{"compound": "SnS (100)", "space_group": "I4/m, tetragonal", "system": "film thickness 5.5 Å", "method": "MS0", "conduction band minimum below the vacuum level [eV]": 3.6, "observed": "SnS (orthorhombic (GeS-type, Pnma)): electron affinity = 3.78 eV ((100) face, photoemission plus optical absorption)"}